Calculated properties

| Crystal | Symmetry | measured | Method | Result |
|---|---|---|---|---|
| cubic spinel CdCr<sub>2</sub>O<sub>4</sub> | - | volume = 11.34 Å³/atom (diffraction) | r²SCAN+U | average volume per atom 11.5 Å³ per atom |
| LaSe2F | Imma | - | r²SCAN+rVV10 | theoretical band gap 0.72 eV |
| Ge<sub>5</sub>C<sub>2</sub>F<sub>2</sub> | #2 | - | r²SCAN+rVV10 | average volume per atom 17.6 Å³ per atom |
| Sr<sub>2</sub>RuO<sub>6</sub>I | #129 | - | r²SCAN | E<sub>form</sub> -1.59 eV atom⁻¹ |